## LiPt (P2₁3)
r2SCAN meta-GGA results
cell volume per atom: 13.2 Å³ per atom
measured: LiPt (P-6m2): volume 13.62 Å³/atom (diffraction)

## W₂MoO₉ (Cmmm), +1% biaxial strain in the (001) plane
DFT (PBEsol) results
computed minimum direct band gap: 0.924 eV

## ordered Al₀.₇₅In₀.₂₅P (P4̄3m), +0.5% biaxial strain in the (001) plane
GFN1-xTB (tight binding) results
cell volume per atom: 22.7 Å³ per atom

## potassium trifluorozincate fluoroperovskite
WC results
remark: doubtful
hole effective mass (harmonic mean over directions): 1.266 m_e